DFT results

Calculations on CuI₂Br [P2₁/m, #11] with SevenNet-l3i5 (machine-learned potential) yield a V/N of 34.4 Å³ per atom.
Calculations on La₃Y₂ScO₆ [C2/m, #12] with DFT-PBEsol yield a V/N of 19.9 Å³ per atom.
Calculations on Na4Zn2TiSnS2Se6 [Cm] with DFT-PBEsol yield a V/N of 24.3 Å³ per atom.
With PET-OMat-S (machine-learned potential), we obtain for ordered Hf₁.₅Zr₀.₅BiAs [P3m1, #156] a V/N of 23.0 Å³ per atom.
Calculations on Ge₃Si₂C [Cm, #8] with PET-OMAD-S (machine-learned potential) yield a V/N of 17.4 Å³ per atom.
With PBEsol+D3(BJ), we obtain for ordered CdTe₀.₇₅Se₀.₂₅ [Cm, #8] a V/N of 32.0 Å³ per atom.
With PET-OMAD-S+D3(BJ) (machine-learned potential), we obtain for ZrS₂I₂ [P-1, #2] a V/N of 27.1 Å³ per atom.
Calculations on ordered ScAl₀.₅In₁.₅Te₄ [C2/m, #12] with DFT-r2SCAN yield a V/N of 32.8 Å³ per atom.
Calculations on ordered LiAl₀.₅Ga₀.₅Se₂ [C2, #5] with PET-OMat-S (machine-learned potential) yield a V/N of 23.9 Å³ per atom.
With EAM (force field), we obtain for NiAl2 [I4/mmm] a V/N of 14.9 Å³ per atom.
Calculations on LaBiO₂Te [I4mm, #107] with DFT-HSE06 yield a V/N of 21.1 Å³ per atom.
Calculations on TaAlCo₃Cu [R3m, #160] with EAM (force field) yield a V/N of 13.2 Å³ per atom.
Calculations on ScNbPd6 [P4/mmm] with DFT-PBEsol yield a V/N of 15.1 Å³ per atom.
Calculations on WRhPtNi [I-4m2, #119] with DFT-r2SCAN yield a V/N of 13.7 Å³ per atom.
With EAM (force field), we obtain for Pt₈AgAu [P2/m, #10] a V/N of 15.3 Å³ per atom.
With DFT-r2SCAN, we obtain for LaPd2Ga [P63/mmc] a V/N of 20.6 Å³ per atom.
With r2SCAN+D3(BJ), we obtain for Ta₂Se [P4/nmm, #129] a V/N of 18.7 Å³ per atom. In the lab, Ta2Se (P4/nmm) shows a volume of 18.67 Å³/atom (diffraction).
With DFT-PBEsol, we obtain for NaBaSrO₆I [F-43m, #216] a V/N of 14.2 Å³ per atom.
With HISS, we obtain for Zr₆AlGaP [P-6, #174] a V/N of 20.1 Å³ per atom.
With PET-OMat-S+D3(BJ) (machine-learned potential), we obtain for HfSSe [Cm, #8] a V/N of 23.0 Å³ per atom.
Calculations on V₃Ga₂ [P4/mbm, #127] with PET-OMat-S (machine-learned potential) yield a V/N of 14.4 Å³ per atom.
With DFT-PBEsol, we obtain for Ge₂Si₂C [Cm, #8] a V/N of 16.7 Å³ per atom.
With DFT-PBEsol, we obtain for AuInSb [P3m1, #156] a V/N of 24.1 Å³ per atom.
With SevenNet-l3i5 (machine-learned potential), we obtain for Ir₂NiO₆ [P4₂/mnm, #136] a V/N of 10.9 Å³ per atom.